Calculated properties

We ran DFT (r2SCAN) on Ni₂ZnGa (Fm-3m) and found that its calculated band gap is 0.00 eV.
When the ErPdTl (30-32) surface (P-62m) is calculated with DFT (r2SCAN), the work function is 3.72 eV.
When β-BiFeO₃ (Pnma) is calculated with hybrid DFT (HSE06), the calculated band gap is 2.94 eV.
When L10 CrPt (P4/mmm) is calculated with DFT (r2SCAN), the volume is 14.3 Å³ per atom.
We ran r²SCAN+rVV10 on the Gd₄PbSb₂ (1 0 3) surface (I-42d) and found that its surface energy is 1.11 J/m².
When SrCu₂O₄ (I4₁/a) is calculated with DFT (r2SCAN), the net magnetic moment is 0.00 μB per atom.
When BiCuOSe (P4/nmm) is calculated with hybrid DFT (HSE06), the calculated least direct gap is 1.24 eV.
When Au₅Sn₄ (I4/m) is calculated with r²SCAN+rVV10, the formation energy is 0.00 eV per atom.
We ran DFT (r2SCAN) on a neutral indium vacancy defect (Vac_In) in CaIrIn₂ (Cmcm) and found that its change of the net moment by a vacancy is 0.00 μB.
When m-HfO₂ is calculated with hybrid DFT (HSE06), the calculated least direct gap is 5.77 eV and the calculated band gap with spin-orbit coupling is 5.69 eV. Experimentally, HfO2 (P21/c) has a smallest direct gap of 5.61 eV (monoclinic, powder, 300 K, diffuse reflectance) and a band gap of 5.7 eV (monoclinic).
When Mg2Ge3O8 (P63mc) is calculated with r²SCAN+rVV10, the net magnetic moment is 0.00 μB per atom.
When Mg₂Nb₂O₇ (C2/m) is calculated with DFT (r2SCAN), the bulk modulus is 110 GPa.
When Ba8Ta7WO16N8 (P4mm) is calculated with DFT (r2SCAN), the density is 8.55 g/cm³, the energy above competing phases is 57 meV/atom and the cohesive energy is 6.64 eV/atom.
We ran HSE06+D3 on Cu₂ZnSiSe₃S (Cm) and found that its calculated band gap is 1.96 eV.
When indium on the magnesium site (In_Mg) in Mg₃ZnO₄ (Pm-3m) is calculated with a hydrogen-like model (on r²SCAN's band mass) (remark: a hydrogen-like estimate), the defect's deepest level by HSE06, from the nearer band edge is 0.03 eV and the In's donor level below the conduction-band bottom, by HSE06 is 0.03 eV.
When Lu₄HfN₅ (I4/mmm) is calculated with DFT (r2SCAN), the shear modulus is 164 GPa and the Young's modulus is 387 GPa.
We ran r²SCAN+rVV10 on a neutral tellurium vacancy defect (Vac_Te) in Cu₂BeGeTe₄ (I-4) (Te-rich) and found that its formation energy is 2.22 eV.
We ran r²SCAN+U on cobalt ludwigite (Co₃O₂(BO₃)) and found that its largest atomic moment is 2.57 μB, its magnetisation is 0.42 T and its lead of parallel spins over the best other order is -18 meV per magnetic atom. When Co3O2(BO3) (Pbam) is measured, the ordered moment is 3.8 μB (for Co, the largest of four cobalt sites, at a low temperature, by neutron diffraction).
When the zinc-blende GaAs (1 1 0) surface is calculated with DFT (r2SCAN) (remark: on (110), next to As and Ga), the barrier to splitting gaseous H2 in r2SCAN is 0.904 eV, the energy of H2's fragments side by side in r2SCAN is -0.10 eV and the transition-state energy for splitting H2 in r2SCAN is 0.90 eV.
We ran DFT (r2SCAN) on the Y₃Zn₃Al₂ (0 1 0) surface (Cmcm) (remark: on (010), C next to Y, H to Y and Zn) and found that its barrier to splitting adsorbed CH4 in r2SCAN is 1.10 eV, its barrier to splitting gaseous CH4 in r2SCAN is 0.868 eV, its energy of CH4's fragments side by side in r2SCAN is -0.38 eV and its transition-state energy for splitting CH4 in r2SCAN is 0.87 eV.
When the TaNiTe₂ (0 1 0) surface (Pmna) is calculated with RPBE, the adsorption energy of OOH by RPBE is 4.73 eV.
We ran vdW-DF-cx on TiTaSe (P4/nmm) and found that its volume is 17.9 Å³ per atom.
When the La₄SbTe₇ (1 1 2) surface (P-4m2) is calculated with DFT (r2SCAN), the work function is 4.09 eV.
When NaTlBi₄ (Cmcm) is calculated with r²SCAN+rVV10, the net magnetic moment is 0.00 μB per atom.
We ran DFT (r2SCAN) on hR24-WB3 (R-3m) and found that its surface energy of the lowest termination of the easiest face at the B-rich limit is 2.89 J/m².
We ran r²SCAN+rVV10 on Ga₂V₃O₈ (R-3m) and found that its density is 5.09 g/cm³, its energy above competing phases is 63 meV/atom and its cohesive energy is 5.80 eV/atom.
We ran hybrid DFT (HSE06) on scheelite SmVO₄ (remark: 4f moments left out) and found that its net magnetic moment is 0.00 μB per atom.
When TlBiSe₂ (R-3m) is calculated with hybrid DFT (HSE06), the calculated band gap is 0.50 eV.
When antisite strontium on the bismuth sublattice (Sr_Bi) in Aurivillius-phase SrBi₂Ta₂O₉ (Cmc2₁) is calculated with the study of a defect (r²SCAN, against HSE06's band edges), the defect's formation energy in mid-gap, under the growth that favours it is 0.37 eV.
We ran DFT-PBEsol on the (011) surface of Ir3Sn4 (Pnma) and found that its surface energy is 1.11 J/m².
We ran DFT (r2SCAN) on the (100) surface of Ca3Ru2O7 (Cmc21) and found that its surface energy is 0.88 J/m².
When Zn₃Al₂Te₆ (P1) is calculated with hybrid DFT (HSE06), the calculated least direct gap is 2.30 eV and the calculated band gap with spin-orbit coupling is 1.99 eV.